Computed values

Compound; Space group; Case; Theory; Remark; Result; experiment
EuPd2Si2; I4/mmm; -; RPBE; -; "unit-cell edge length a 4.283 Å; lattice constant c 10.069 Å"; a = 4.24, c = 9.863 Å (300 K, powder X-ray diffraction)
scheelite-type EuWO4; -; -; B3LYP; of the electrons alone, at long wavelengths; "refractive index 1.94; birefringence Δn 0.0205"; -
alpha-AgGaO2; R-3m; -; PBE0; -; E_f -1.3 eV/atom; -
zinc-blende HgSe; F-43m; -; vdW-DF2; -; bulk elastic modulus 33 GPa; bulk modulus = 51.6 GPa (zinc blende, high-pressure elastic constant measurement)
β-LiGaO2; -; -; PBE0; -; calculated bandgap energy 5.8 eV; band gap = 5.6 eV (orthorhombic)
LaB6; Pm-3m; -; r2SCANh; -; E_f -0.6 eV/atom; formation enthalpy = -400.4 kJ/mol (298 K, solution calorimetry in Pt)
LaIr3; R-3m; -; AM05; -; net spin moment 0.0 Bohr magnetons per atom; -
MnPS3; C2/m; -; r2SCAN+D3; "D3 may have made this false; in its own antiferromagnetic order"; net spin moment 0.0 Bohr magnetons per atom; -
rutile RuO2; -; -; GGA-PBEsol; -; E_f -1.1 eV/atom; formation enthalpy = -305 kJ/mol, or -1.054 eV/atom
Ba2BiInSe5; Cmc21; -; BLYP; -; E_f -1.3 eV/atom; -
inverse spinel MgIn2S4; Imma; -; PET-OMAD, Reuss's bound at 300 K, on a structure that the potential relaxed and DFT didn't; -; bulk elastic modulus 78 GPa; -
CoCO3; R-3c; -; MS2; -; "elastic stiffness coefficient c33 159 GPa; elastic stiffness coefficient c44 52.6 GPa; elastic stiffness coefficient c66 74.4 GPa"; -
BN; F-43m; -; RPBE; -; ω_TO(Γ) 1012 1/cm; zone-centre TO phonon = 31.6 THz (zincblende, Raman spectroscopy)
Cr3Si; Pm-3n; -; vdW-DF2; -; unit-cell edge length a 4.584 Å; a = 4.555 Å (A15)
calomel (HgCl); -; -; HSE; -; mean atomic volume 31 Å³/atom; volume = 27.35 Å³/atom (diffraction)
full-Heusler Pd2MnSn; -; -; BEEF-vdW; -; mean atomic volume 17 Å³/atom; volume = 16.25 Å³/atom (diffraction)
Y2Fe14B; P42/mnm; -; HSE06+D3; -; E_f -0.1 eV/atom; -
dwornikite (NiSO4·H2O); -; -; RPBE; -; "orientation-averaged shear modulus G 29.7 GPa; isotropic modulus of elasticity E 74.5 GPa; ν_iso 0.256; elastic stiffness coefficient c11 116 GPa; elastic stiffness coefficient c12 51.7 GPa; elastic stiffness coefficient c13 25.8 GPa"; -
BaLa2ZnO5; I4/mcm; -; HSE; -; E_f -2.9 eV/atom; -
euclase (BeAlSiO4(OH)); -; -; rev-vdW-DF2; -; calculated smallest direct band-gap energy E_g,dir 5.59 eV; -
Na2W2O7; Cmce; -; revPBE+D3; D3 may have made this false; total (electronic + ionic) dielectric constant 9; static permittivity = 8.1 (ceramic, microwave frequency)
8H hexagonal perovskite LiBa4Ta3O12; -; -; revPBE; -; mean atomic volume 15 Å³/atom; volume = 13.91 Å³/atom (diffraction)
AuGa2; Fm-3m; -; PET-OMAD, Reuss's bound at 300 K, on a structure that the potential relaxed and DFT didn't; -; bulk elastic modulus 80 GPa; -
L21 Pd2HfIn; -; -; GGA-PBE; -; mean atomic volume 18 Å³/atom; -
V2GeC; P63/mmc; -; r2SCAN+D4; -; "orientation-averaged shear modulus G 111 GPa; isotropic modulus of elasticity E 281 GPa; ν_iso 0.268; elastic stiffness coefficient c11 308 GPa; elastic stiffness coefficient c12 136 GPa; elastic stiffness coefficient c13 153 GPa"; -
LaFe4Sb12; Im-3; -; MS2; -; Fe spin moment 0.55 Bohr magnetons; -
Rb2ZrF6; P-3m1; -; r2SCAN0; -; calculated bandgap energy 10.5 eV; -
CeIn3; Pm-3m; -; LAK; -; mean atomic volume 28 Å³/atom; volume = 25.80 Å³/atom (diffraction)
CaC2-type LuC2; I4/mmm; -; r2SCAN+D4; -; mean atomic volume 13 Å³/atom; -
CoSn-type RhPb; -; -; r2SCAN+rVV10; -; binding energy per atom relative to free atoms 4.60 eV/atom; -
Rb5Li6B11O22; C2; on the r2SCAN structure; PBE0; -; calculated smallest direct band-gap energy E_g,dir 7.01 eV; -
cubic Nb3Sn; -; -; GGA-PBEsol; -; unit-cell edge length a 5.257 Å; a = 5.291 Å (Cr3Si type, 75 at.% Nb)